DFT results

Q: What does DFT (PBEsol) give for the Na-In-Bi compound NaInBi in P1, no. 1?
A: The V/N is 31.6 Å³/atom.

Experiment gives C6H3Cl2NO2 (P21/m) at ambient pressure a volume of 13.26 Å³/atom (293 K, diffraction).
Q: What does rVV10 give for C6H3Cl2NO2 in P21/m (at 4 GPa)?
A: The V/N is 10.5 Å³/atom.

Task: estimate the MACE-MPA-0 (machine-learned potential) result for the Ti-Cr-Pt compound TiCr2Pt9 in P4/mmm, no. 123.
Answer: V/N 15.2 Å³/atom

Task: estimate the PET-OMat-S (machine-learned potential) result for MnPd10 in C2/m.
Answer: V/N 15.2 Å³/atom

Experiment gives HfO2 (Fm-3m) a volume of 11.15 Å³/atom (diffraction).
Task: estimate the PET-OMat-S (machine-learned potential) result for cubic HfO2.
Answer: V/N 10.9 Å³/atom

Q: What does DFT (PBEsol) give for the tantalum copper boride TaCuB in Cmcm, no. 63 (P = 8 GPa)?
A: The V/N is 10.9 Å³/atom.

Q: What does r²SCAN+D3(BJ) give for TiPt2Se3Te3 in P31m, no. 157?
A: The V/N is 24.8 Å³/atom.

Q: What does DFT (PBEsol) give for Sc3GeN in Pm-3m?
A: The V/N is 16.0 Å³/atom.

Q: What does PET-OMat-S (machine-learned potential) give for zinc-blende MgSe (+1.5% (001) biaxial strain)?
A: The V/N is 27.2 Å³/atom.

Experimentally, C2H3N (P21/c) at ambient pressure has a volume of 11.06 Å³/atom (201 K, diffraction).
Task: estimate the DFT-LDA result for C2H3N in P21/c, no. 14 (P = 1.5 GPa).
Answer: V/N 8.0 Å³/atom

Q: What does DFT (PBEsol) give for the scandium iron germanide ScFeGe in I4/mmm, no. 139 (spin-restricted)?
A: The V/N is 15.7 Å³/atom.

Task: estimate the DFT (PBEsol) result for the cesium lithium zirconium fluoride CsLiZrF6 in P-31c, no. 163.
Answer: V/N 18.4 Å³/atom

Experimentally, unstrained CrSi (P213) has a volume of 12.33 Å³/atom (diffraction).
Q: What does DFT (PBEsol) give for CrSi in P213 (-1.5% biaxial strain in the (111) plane)?
A: The V/N is 11.5 Å³/atom.

Q: What does MACE-MPA-0 (machine-learned potential) give for In3BNAs3 in R3m, no. 160?
A: The V/N is 24.0 Å³/atom.

Experiment gives TiNi (P21/m) a volume of 13.68 Å³/atom (diffraction).
Task: estimate the MS0 result for CsCl-type TiNi.
Answer: V/N 13.2 Å³/atom

When unstrained Mo2FeB2 (P4/mbm) is measured, the volume is 10.60 Å³/atom (diffraction).
Q: What does DFT (PBEsol) give for the molybdenum iron boride Mo2FeB2 in P4/mbm, no. 127 (+0.8% (110) biaxial strain)?
A: The V/N is 10.3 Å³/atom.